Simulation summary

According to DFT (r2SCAN), CoY (space group Pnma) has a mean atomic volume of 21 Å³/atom. At the r2SCAN+U level, Ni2O8Si2Ti (space group P21) shows a mean atomic volume of 11 Å³/atom. At the r2SCAN+U level, O7Si2Ti2 (space group C2/m) shows a mean atomic volume of 11 Å³/atom. According to DFT (r2SCAN), O5SnTi2 (space group Cmcm) has a mean atomic volume of 17 Å³/atom. At the DFT (r2SCAN) level, Al2Ca2Ge2Te (space group P3m1) shows a mean atomic volume of 25 Å³/atom. According to DFT (r2SCAN), BaPt (space group P63/mmc) has a mean atomic volume of 30 Å³/atom. In experiments on it, the volume is 30.01 Å³/atom (293 K, diffraction). At the DFT (r2SCAN) level, Al15CdHf15Ni29 (space group I-4) shows a mean atomic volume of 14 Å³/atom. At the DFT (r2SCAN) level, Hg2Ta2O7 (space group P3121) shows a mean atomic volume of 13 Å³/atom.